DFT results

| formula | symmetry | case | theory | result | lab value |
|---|---|---|---|---|---|
| A15 Cr3Ru | No. 223 | - | DFT (LDA) | mean atomic volume 12 A^3/atom | - |
| Ga3Al3P4Sb2 | P3m1 | - | DFT-r2SCAN | elastic Debye temperature θD 388.6 K | - |
| HgN2 | No. 12 | - | MN15 | calculated minimum direct band gap 2.579 eV | - |
| Zr2NiGeSi | No. 12 | biaxially strained by +1.2% in the (001) plane | DFT-r2SCAN | DOS within ~0.2 eV of EF 0.526 states/eV per atom; strain energy 3.570 meV atom⁻¹; average in-plane stress (tensile positive) 2.994 GPa | - |
| MnFe3Pd3Ni | No. 25 | biaxially strained by +1.6% in the (001) plane | DFT-PBEsol | mean atomic volume 13 A^3/atom | - |
| RhPdAs | No. 129 | -0.8% strain applied along the [100] axis | PET-OMat-S (machine-learned potential) | strain energy 0.384 meV atom⁻¹; axial stress under uniaxial loading (tensile positive) -0.903 GPa | - |
| Mg3Cu4Al | I4/mmm | - | PET-MAD-S 1.6 (machine-learned potential) | arithmetic mean of the Voigt and Reuss shear moduli 44.37 GPa; polycrystalline Young's modulus (Hill) 113.3 GPa; C11 172.8 GPa; C12 10.24 GPa; C13 71.40 GPa; C33 109.1 GPa | - |
| USb2 | P4/nmm | +0.5% uniaxial strain along [100] | DFT-PBEsol | DOS within ~0.4 eV of EF 2.153 states/eV per atom; maximum atom-resolved spin moment 1.817 Bohr magnetons; strain energy 0.095 meV atom⁻¹; axial stress under uniaxial loading (tensile positive) 0.239 GPa | unstrained USb2 (P4/nmm): ordered moment = 1.88 μB (for U) |